compound & symmetry & case & functional & result & measured \\
\hline
Ag$_{2}$Pd$_{9}$Mo & P4/mmm & - & DFT-r2SCAN & lattice constant a 3.933 Å; lattice constant c 11.85 Å & - \\
Rh$_{4}$ScLa$_{2}$Si$_{3}$ & C222 & - & DFT-r2SCAN & lattice constant a 5.879 Å; lattice constant b 5.880 Å; lattice constant c 10.60 Å & - \\
AlFr$_{2}$Sb$_{2}$ & C2/c & - & DFT-r2SCAN & lattice constant a 10.88 Å; lattice constant b 15.86 Å; lattice constant c 7.129 Å & - \\
BaSrMg2Bi4 & I4mm & Sb substituting for Bi (site 2 of 3), 1 in 20 & DFT-r2SCAN & lattice constant a 4.672 Å; lattice constant c 24.50 Å; mean distance from the doped site to its 4 nearest neighbours 2.912 Å; change in volume per atom -0.229 % & - \\
Sn$_{2}$Sr$_{3}$O$_{7}$ & Cmcm & S$_\text{O}$ (site 2 of 4), 1 of 14 replaced & DFT-r2SCAN & lattice constant a 20.45 Å; lattice constant b 5.954 Å; lattice constant c 5.966 Å; mean distance from the doped site to its 2 nearest neighbours 2.366 Å; change in volume per atom 5.894 % & - \\
AlFeRuTi & F$\bar{4}$3m & - & DFT-PBEsol & lattice constant a 5.911 Å & - \\
Al$_{3}$Ga$_{5}$N$_{7}$P & P3m1 & - & DFT-r2SCAN & lattice constant a 3.227 Å; lattice constant c 21.35 Å & - \\
Hf3ZrTaS10 & P3m1 & - & r2SCAN+D3(BJ) & lattice constant a 3.585 Å; lattice constant c 29.36 Å & - \\
MoHf$_{4}$Ge$_{3}$ & I4/mcm & - & DFT-r2SCAN & lattice constant a 10.42 Å; lattice constant c 5.272 Å; density 11.93 g/cm³; mean distance to the nearest neighbour 2.710 Å; shortest distance between two atoms 2.636 Å & - \\
Ni$_{4}$V$_{3}$Si$_{4}$ & Immm & Ge$_\text{Si}$ (8-fold site), 1 of 12 replaced & DFT-PBEsol & lattice constant a 3.606 Å; lattice constant b 6.266 Å; lattice constant c 11.77 Å; mean distance from the doped site to its 2 nearest neighbours 2.234 Å; change in volume per atom 0.567 % & - \\
Al$_{4}$In$_{2}$As$_{5}$Sb & P3m1 & Ge$_\text{Al}$ (site 2 of 4), 1 of 16 replaced & DFT-r2SCAN & lattice constant a 4.173 Å; lattice constant c 20.58 Å; mean distance from the doped site to its 4 nearest neighbours 2.565 Å; change in volume per atom 0.484 % & - \\
double perovskite PtCoLa$_{2}$O$_{6}$ & - & - & DFT-r2SCAN & lattice constant a 5.559 Å; lattice constant b 5.716 Å; lattice constant c 9.652 Å & a = 5.574, b = 5.669 Å (130 K, time-of-flight neutron powder diffraction, on the paper's own axes) \\
GaSb (gallium antimonide) & - & Br$_\text{Sb}$, 1 of 16 replaced & DFT-r2SCAN & lattice constant a 6.169 Å; mean distance from the doped site to its 4 nearest neighbours 2.810 Å; change in volume per atom 1.835 % & - \\
In$_{2}$AgSc$_{3}$ & P4/mmm & - & DFT-r2SCAN & lattice constant a 3.402 Å; lattice constant c 11.20 Å & - \\
Ba2CuGeSi2 & Fmmm & - & DFT-r2SCAN & lattice constant a 8.425 Å; lattice constant b 10.05 Å; lattice constant c 14.59 Å & - \\
CaGeTe$_{2}$ & R$\bar{3}$m & As$_\text{Te}$, 1 of 14 replaced & DFT-r2SCAN & lattice constant a 4.328 Å; lattice constant c 21.82 Å; mean distance from the doped site to its 6 nearest neighbours 2.869 Å; change in volume per atom -1.481 % & - \\